DFT results

Formula; Symmetry; observed; Method; Calculated band gap [eV]
ordered In0.5Ga0.5N; R3m; In0.5Ga0.5N (alloy, wurtzite, P63mc): band gap = 1.75 eV (film, 295 K, optical absorption); HSE; 1.10